{"formula": "intermetallic W3Mo", "sg": "P4/mmm", "xc": "DFT (LDA)", "mean atomic volume [Å³ per atom]": 15.3}
{"formula": "intermetallic Hf4Nb4ZnIn", "sg": "Cmmm", "xc": "DFT-HSE06", "bulk modulus B [GPa]": 128}
{"formula": "rocksalt zirconium(III) nitride", "sg": "Fm-3m", "case": "uniaxially strained by -3% along [111]", "xc": "vdW-DF3-opt1", "mean atomic volume [Å³ per atom]": 11.8, "expt.": "unstrained ZrN (Fm-3m): volume 11.99 Å³/atom (diffraction)"}
{"formula": "Ga2AlBP4", "sg": "Amm2", "case": "-1.5% uniaxial strain along [010]", "xc": "r²SCAN+D4", "strain energy per atom [meV per atom]": 2.324, "σ (uniaxial, tension positive) [GPa]": -2.791}